| formula | space group | case | theory | volume [A^3/atom] | experimental value |
|---|---|---|---|---|---|
| Zn2HfTiO6 | C2/m, monoclinic | - | PBE | 12.7 | - |
| beta-Y2Si2O7 | - | - | MACE-MPA-0 (machine-learned potential) | 13.5 | volume 12.91 Å³/atom (100 K, diffraction) |
| ordered Ge0.5Si2.5N4 | Pm, monoclinic | (001) biaxial strain, ε = +3% | MACE-MPA-0 (machine-learned potential) | 11.3 | - |
| AuBe5-type ZrNi5 | F-43m, cubic | (111) biaxial strain, ε = +1.2% | PBE | 12.7 | - |